Calculated properties

1. Ge2ScSbTe5 in R3m: r2SCAN+rVV10 E_form -0.4 eV/atom
2. In3BP4 in R3m: GFN1-xTB (tight binding) volume 23 Å³/atom
3. Sr2PH in P3m1: PBE (remark: doubtful) directional harmonic mean hole mass ⟨1/mh*⟩⁻¹ 4.535 m₀
4. PtMnSb in I-4m2: PBE (remark: not the ground state) E_form -0.3 eV/atom
5. Zr2HfTiO8 in P1, ε_biax = +1% in the (100) plane: PBE calculated band-gap energy 3.0 eV
6. TaInF5 in Immm: LDA volume 18 Å³/atom
7. ferroelectric LiTaO3 in R3c: PBEsol lattice parameter along the a axis 5.139 Å, cell parameter along the c axis 13.77 Å, mass per unit volume 7.463 g/cm^3, mean NN distance 1.944 Å, shortest distance between tantalum and a neighbouring atom 1.922 Å; vs experiment: a = 5.159, c = 13.745 Å (powder XRD), density 7.46 g/cm³ (trigonal (3m), single crystal)
8. GaAlO3 in R32: MACE-MPA-0 (machine-learned potential) E_form -2.6 eV/atom
9. Ga5As2Sb3 in R3m, +1% biaxial strain in the (0001) plane: PBEsol lattice parameter along the a axis 4.245 Å, cell parameter along the c axis 51.11 Å, mass per unit volume 5.394 g/cm^3, mean NN distance 2.548 Å, min. Sb–1NN distance 2.617 Å, maximum first-shell bond length around antimony 2.656 Å
10. β-TaNO in P21/c, -2.4% uniaxial strain along [001]: PBE strain energy Es 7.987 meV/atom, uniaxial stress (tension positive) -9.656 GPa
11. Mg2Zn3Se5 in R3m: MACE-MPA-0 (machine-learned potential) G_VRH 21.51 GPa, Hill-averaged Young's modulus 56.68 GPa, elastic stiffness coefficient c11 83.39 GPa, elastic stiffness coefficient c12 40.72 GPa, elastic stiffness coefficient c13 30.45 GPa, elastic stiffness coefficient c33 96.74 GPa
12. KLaHf2O6 in Amm2, starting from the Amm2 structure: HSE06@PBE calculated smallest valence-to-conduction band gap at the same k-point 5.880 eV
13. TiHfCN in P4/mmm, ε_biax = +0.75% in the (001) plane: MACE-MPA-0 (machine-learned potential) volume 11 Å³/atom
14. SnGeO4 in Cmmm: SCAN volume 11 Å³/atom
15. cubic LaAlO3, ε_biax = +0.5% in the (001) plane: PBE+D3(BJ) strain energy Es 0.591 meV/atom, mean in-plane stress (negative in compression) 1.888 GPa
16. In2Al4Sb3As3 in Cm: PBEsol E_form -0.2 eV/atom